First-principles data

Calculations on CrNbO₄ (Cmmm) (ferromagnetic (010) planes stacked antiferromagnetically) with r²SCAN yield a largest spin moment on one atom of 2.412 μB. Calculations on Y₄Ni₁₃C₄ (Cmmm) with PBE yield a largest spin moment on one atom of 0.000 μB. Calculations on HFeO₂ (P1̄) (at a pressure of 6 GPa) with r2SCANh yield a largest spin moment on one atom of 4.118 μB. As measured, HFeO2 (α (goethite), Pnma) at ambient pressure has an ordered moment of 4 μB (for Fe). Calculations on corundum V₂O₃ (-1.2% axial strain in the [0001] direction) with r2SCAN+rVV10 yield a largest spin moment on one atom of 1.490 μB. Measurements on unstrained V2O3 (R-3c) find an ordered moment of 1.2 μB (for V). Calculations on a sheet of VCrCl₆ (under an in-plane biaxial strain of +3%) with HSE06 yield a largest spin moment on one atom of 2.786 μB. Calculations on Ag₇VO₆ (R3) with r²SCAN yield a largest spin moment on one atom of 0.000 μB. Calculations on BaBi2Co2O7 (C2) with r²SCAN yield a largest spin moment on one atom of 2.890 μB. Calculations on Ru2PtCoAl (I4mm) with PBEsol (remark: doubtful) yield a largest spin moment on one atom of 1.472 μB. Calculations on a sheet of VSeTe (under an in-plane biaxial strain of +1%) with PBE yield a largest spin moment on one atom of 1.083 μB, an energy relative to the unstrained cell of 1.853 meV/atom and a mean in-plane stress, positive in tension of 0.895 N/m. Calculations on CrSO₄ (Pnma) with r²SCAN yield a largest spin moment on one atom of 3.760 μB. Calculations on MgNiO₂ (P3̄m1) with PBEsol+U yield a largest spin moment on one atom of 1.738 μB. Calculations on Ni₂NBr (P6̄m2) with HSE06 yield a largest spin moment on one atom of 1.579 μB. With PBEsol+U, we obtain for MgMnF₄ (P4/mmm) a largest spin moment on one atom of 4.716 μB. With revPBE, we obtain for VHfCN (P4/mmm) (remark: doubtful) a largest spin moment on one atom of 0.214 μB. With PBE+U, we obtain for EuRh₂Si (P6₃/mmc) a largest spin moment on one atom of 6.710 μB. With HSE06, we obtain for a sheet of VSe₂ (under an in-plane biaxial strain of +1%) a largest spin moment on one atom of 1.335 μB. With r²SCAN, we obtain for MgCoSnO₄ (Pnma) a largest spin moment on one atom of 2.690 μB. With r²SCAN, we obtain for Ag₂Fe₂Si₂O₇ (Ama2) a largest spin moment on one atom of 3.590 μB. Calculations on AgAuNi₂F₆ (Cmcm) with PBE+U yield a largest spin moment on one atom of 1.830 μB. Calculations on Ca3Mn4BiO12 (Pm) with PBE+U yield a largest spin moment on one atom of 3.480 μB. Calculations on BaGdMn₂O₅ (P4/mmm) with PBE+U yield a largest spin moment on one atom of 6.820 μB. Calculations on Rb₂GdAgI₆ (Fm3̄m) with PBE+U yield a largest spin moment on one atom of 6.870 μB. Calculations on CsVBr₃ (P6₃/mmc) ((101̄0) plane strained biaxially by +3%) with r²SCAN (remark: not the ground state) yield a largest spin moment on one atom of 2.590 μB, an energy relative to the unstrained cell of 6.269 meV/atom and a mean in-plane stress, positive in tension of 0.963 GPa. As measured, unstrained CsVBr3 (CsNiCl3 type, P63/mmc) has an ordered moment of 1.8 μB (for V, extrapolated to 0 K, neutron diffraction). With r²SCAN, we obtain for CaCoF₄ (C2/c) a largest spin moment on one atom of 2.770 μB. Calculations on Cr2O3F (Amm2) with r²SCAN yield a largest spin moment on one atom of 2.700 μB. With r²SCAN, we obtain for Sr2CoTeO6 (I4/m) a largest spin moment on one atom of 2.514 μB. In the lab, Sr2CoTeO6 (P21/c) shows an ordered moment of 2.25 μB (for Co, 4 K, neutron powder diffraction). With r²SCAN, we obtain for CrV3O6F2 (Amm2) a largest spin moment on one atom of 2.880 μB. Calculations on Cr₃Pt₉Ga₄ (P4/mmm) with PBE yield a largest spin moment on one atom of 3.070 μB. With PBE, we obtain for Zr₃V₂GaSn₃ (P6₃/mcm) a largest spin moment on one atom of 0.000 μB. With r²SCAN, we obtain for Ca₂FeP₂O₈ (C2/m) a largest spin moment on one atom of 3.670 μB. Calculations on Nb₄Mn₅Ni₃ (P6̄m2) with PBE yield a largest spin moment on one atom of 0.000 μB. Calculations on rhombohedral BiFeO₃ (R3c) with r²SCAN (remark: not the ground state) yield a largest spin moment on one atom of 4.128 μB. In the lab, it shows an ordered moment of 3.8 μB (for Fe, approximate).